wurtzite CdO (space group P63mc) (started as wurtzite) was studied in DFT (r2SCAN), where its lattice parameter a equals 3.665 angstrom, its lattice constant c equals 5.664 angstrom, its crystallographic density Dx equals 6.473 g/cm3, its mean NN distance equals 2.200 angstrom and its shortest Cd nearest-neighbor distance equals 2.200 angstrom. In the lab, CdO (cubic, Fm-3m) shows a density of 8150 kg/m³, or 8.15 g/cm³ (298 K).

Within PET-OMat-S (machine-learned potential), Cu7Ge (space group Fm-3m) is found to have a bulk elastic modulus of 124 GPa.

Within DFT (r2SCAN), TiLiNaF6 (space group P312) is found to have a highest zone-center phonon frequency of the computed cell of 602.9 1/cm and a ΔH_mix relative to Li2TiF6 (P-31m) and Na2TiF6 (P-31m) of 15.31 meV per atom.

Within DFT (PBEsol), Cd2ZrO4 (space group Imma) is found to have a static dielectric constant ε0 of 18.9.

ScK3Cl6 (space group R-3) (+2.4% uniaxial strain along [0001], other dimensions held) was studied in DFT (r2SCAN), where its E_strain equals 1.228 meV per atom and its applied uniaxial stress (σ > 0 for tension) equals 0.536 GPa.

Within DFT (r2SCAN), ZnCN2 (space group R-3m) (-2.4% biaxial strain in the (11-20) plane) is found to have a theoretical energy band gap of 2.43 eV. In the lab, unstrained ZnCN2 (I-42d) shows a band gap of 4.32 eV (indirect gap).

SnZn2Te2Se2 (space group P2) (at 4 GPa) was studied in DFT (PBEsol), where its V/N equals 25.6 Å³/atom.

Cu3SrBa2O6 (space group C2/m) (+0.8% biaxial strain in the (100) plane) was studied in r²SCAN+SOC (remark: doubtful: the average over energy may be far from the value at the Fermi level itself, and can even change the other way), where its density of states within about 0.4 eV of the Fermi energy equals 0.205 states/eV per atom.

Ga2Cd2AuAgTe6 (space group P1) was studied in MACE-MPA-0 (machine-learned potential), where its formation enthalpy equals -0.34 eV/atom.

Al2AuNb (space group P4/mmm) (+2% biaxial strain in the (100) plane, other dimensions held) was studied in DFT (PBEsol), where its frequency of the lowest Γ-point optical mode (negative values denote imaginary frequencies) equals 69.94 1/cm.

Within DFT (PBEsol), Ag8TaSc (space group P4/m) is found to have a bulk elastic modulus of 130 GPa.

Pb3MgSe3Te (space group R3m) was studied in hybrid DFT (HSE06), where its theoretical minimum direct band gap equals 2.129 eV.